{"formula": "silver sulfide Ag8S", "sg": "F-43m", "xc": "rSCAN", "density of states N(E) averaged over approximately E_F ± 0.2 eV [states/eV per atom]": 0.162}
{"formula": "ε-Cu3Sn", "sg": "Pmmn", "xc": "r2SCAN+D3(BJ)", "remark": "doubtful: it includes the strain energy of another functional's geometry", "formation energy per atom [eV per atom]": 0.01, "observed": "formation enthalpy -32.8 kJ/mol (orthorhombic Cu3Ti type)"}
{"formula": "PbAl2ZrO6", "sg": "Imm2", "case": "-1.5% biaxial strain in the (010) plane", "xc": "DFT-PBEsol", "theoretical bandgap energy [eV]": 2.27}
{"formula": "rubidium gold sulfide RbAu3S2", "sg": "C2/m", "xc": "RPBE", "theoretical bandgap energy [eV]": 1.52}
{"formula": "Sr3Sn2O7", "sg": "I4/mmm", "xc": "DFT (r2SCAN)", "volume per atom [Å³ per atom]": 14.2, "observed": "Sr3Sn2O7 (Cmcm): volume 14.12 Å³/atom (diffraction)"}
{"formula": "strontium manganese bismuth oxide SrMn2BiO6", "sg": "I4mm", "case": "-1.2% uniaxial strain along [100]", "xc": "DFT (r2SCAN)", "volume per atom [Å³ per atom]": 11.5}
{"formula": "Sn2CGe", "sg": "Pm", "case": "at 3 GPa", "xc": "optB88-vdW", "remark": "doubtful", "density of states N(E) averaged over approximately E_F ± 0.2 eV [states/eV per atom]": 0.365}
{"formula": "barium cadmium antimonide BaCd2Sb2", "sg": "P-3m1", "xc": "DFT (r2SCAN)", "arithmetic mean of the Voigt and Reuss shear moduli [GPa]": 19.59, "Young's modulus (Voigt–Reuss–Hill average) [GPa]": 50.64, "single-crystal elastic constant C11 [GPa]": 78.19, "single-crystal elastic constant C12 [GPa]": 25.13, "single-crystal elastic constant C13 [GPa]": 23.41}
{"formula": "2H-InAs", "xc": "DFT-PBE", "arithmetic mean of the Voigt and Reuss shear moduli [GPa]": 24.75, "Young's modulus (Voigt–Reuss–Hill average) [GPa]": 63.65, "single-crystal elastic constant C11 [GPa]": 85.29, "single-crystal elastic constant C12 [GPa]": 36.30, "single-crystal elastic constant C13 [GPa]": 25.90, "single-crystal elastic constant C33 [GPa]": 99.36, "observed": "InAs (F-43m): shear modulus 29.5 GPa (isotropic average of measured elastic constants), Young's modulus 76 GPa (polycrystal)"}
{"formula": "vacancy-ordered double perovskite Rb2PdCl6", "xc": "DFT-PBE", "remark": "without LO-TO splitting", "ω_max(Γ) [cm⁻¹]": 323}
{"formula": "SbBN2", "sg": "C2/m", "case": "+2.4% biaxial strain in the (100) plane, other dimensions held", "xc": "B3LYP", "theoretical bandgap energy [eV]": 1.25}
{"formula": "CuPt-ordered InP0.5As0.5", "xc": "DFT (r2SCAN)", "remark": "without LO-TO splitting", "ω_max(Γ) [cm⁻¹]": 305}
{"formula": "indium aluminum oxide InAlO3", "sg": "R32", "xc": "DFT-PBEsol", "formation energy per atom [eV per atom]": -2.32}
{"formula": "ScBN2", "sg": "Aem2", "xc": "vdW-DF-C09", "theoretical bandgap energy [eV]": 0.00}
{"formula": "potassium tin arsenide KSnAs", "sg": "P63mc", "xc": "HSE06@PBE", "theoretical minimum vertical band gap [eV]": 0.683}
{"formula": "ordered Ga0.2Al0.8As", "sg": "Cm", "case": "-3% uniaxial strain along [001], other dimensions held", "xc": "PBE0@PBE", "theoretical minimum vertical band gap [eV]": 3.043}
{"formula": "titanium silicide TiSi", "sg": "Cmmm", "case": "at 2.5 GPa", "xc": "DFT-PBE", "density of states N(E) averaged over approximately E_F ± 0.2 eV [states/eV per atom]": 0.551}
{"formula": "CuPt-ordered GaAs0.5Sb0.5", "sg": "R3m", "case": "-0.75% biaxial strain in the (0001) plane", "xc": "DFT (r2SCAN)", "volume per atom [Å³ per atom]": 25.5}
{"formula": "L12 Ni3Pd", "xc": "DFT-PBE", "density of states N(E) averaged over approximately E_F ± 0.2 eV [states/eV per atom]": 1.577, "spin polarization near E_F [%]": -80.53, "largest on-site spin moment [μ_B]": 0.740}
{"formula": "TiWAl6 intermetallic", "sg": "Cmmm", "xc": "EAM (force field)", "remark": "doubtful: it relaxed to a cell whose proportions differ from the given one's by over 8%", "arithmetic mean of the Voigt and Reuss shear moduli [GPa]": 27.26, "Young's modulus (Voigt–Reuss–Hill average) [GPa]": 74.42, "Poisson's ratio (Voigt–Reuss–Hill average)": 0.365, "speed of sound (longitudinal, polycrystalline) [km s⁻¹]": 5.131, "aggregate shear-wave velocity V_S [km s⁻¹]": 2.365, "Debye characteristic temperature from elastic data [K]": 309.9}
{"formula": "Cd6Se5Te", "sg": "Cm", "xc": "DFT-PBEsol", "formation energy per atom [eV per atom]": -0.52}
{"formula": "lithium zinc cadmium phosphide Li2ZnCdP2", "sg": "P-4m2", "xc": "DFT-PBE", "lowest zone-centre optic mode frequency (negative when imaginary) [cm⁻¹]": 86.72}
{"formula": "aluminum vanadium nitride Al3V3N8", "sg": "Pm", "case": "+1.5% biaxial strain in the (100) plane", "xc": "hybrid DFT (HSE06)", "theoretical bandgap energy [eV]": 1.09}
{"formula": "CuCrAsCl", "sg": "R3m", "xc": "DFT-PBE", "ρ [g/cm^3]": 4.908, "average nearest-neighbor distance [Å]": 2.385, "lattice parameter a [Å]": 3.597, "lattice parameter c [Å]": 20.47, "mean bond length between the Cl site and its 6 nearest neighbours [Å]": 2.642}